Computed values

At the hybrid DFT (HSE06) level, YTi2Ga4 [#139] (remark: doubtful: it includes the strain energy of another functional's geometry) shows a ΔEf of -0.6 eV per atom.
At the r²SCAN+D4 level, CaBeSi2N4 [#82] shows a lowest optical phonon frequency at Γ (imaginary shown as negative) of 182.9 cm-1, an orientationally averaged electronic relative permittivity εr,∞ of 4.740, an isotropically averaged refractive index n(λ → ∞) of 2.177 and a birefringence n∥ − n⊥ relative to the optic axis of -0.017.
At the DFT-PBEsol level, GaAl2As3 [#20] shows a ΔEf of -0.4 eV per atom.
At the optB88-vdW level, NaZnSO4F [#15] shows a calculated minimum direct band gap of 4.553 eV.
At the HSEsol level, Ta2WSiC4 [#156] (+1.6% biaxial strain in the (0001) plane) shows an average DOS within approximately ±0.2 eV of the Fermi level of 0.388 states/eV per atom, an E_strained − E_unstrained of 6.659 meV/atom and an avg. in-plane stress (+ = tension) of 5.241 GPa.
According to GFN1-xTB (tight binding), In5P2As2Sb [R3m] has a V/N of 29 Å³/atom.
At the DD-RSH-CAM level, ScIn2GaN4 [#12] (+3% biaxial strain in the (010) plane) shows a calculated bandgap of 1.5 eV.
According to hybrid DFT (HSE06), Ti3Mo2Si2C7 [#160] has a ΔEf of 0.0 eV per atom.
According to HSE06+D3(BJ), dehydroxylated pyrophyllite (Al2Si4O11) [#2] (+2.25% biaxial strain in the (001) plane) has a calculated minimum direct band gap of 6.018 eV, an E_strained − E_unstrained of 12.61 meV/atom and an avg. in-plane stress (+ = tension) of 7.294 GPa.
At the r²SCAN+D3(BJ) level, GeS2 [P21/c] shows a V/N of 24 Å³/atom. In experiments on GeS2 (I-42d), the volume is 22.88 Å³/atom (diffraction).
According to r²SCAN+D3(BJ), BaBi2S3O3 [Cm] (remark: doubtful) has a hole eff. mass (directional harmonic avg.) of 2.024 m_e.
At the DFT-PBEsol level, HfTaAg [#129] shows a bulk modulus K of 151 GPa.
According to RS-DDH, CsKS [#166] (on the lattice of CsRbS) has a calculated bandgap of 3.8 eV.
At the DFT (r2SCAN) level, AuPt2Zn [#119] (-2% biaxial strain in the (001) plane) (remark: without LO-TO splitting) shows a highest-frequency Γ mode without LO–TO splitting of 175 cm-1.
At the PBEsol+D3 level, CsRb2Br3F6 [#12] shows a ΔEf of -2.1 eV per atom.
According to DFT (LDA), Rh2ZnAl [Fm-3m] (-1% uniaxial strain along [001]) has a calculated bandgap of 0.0 eV.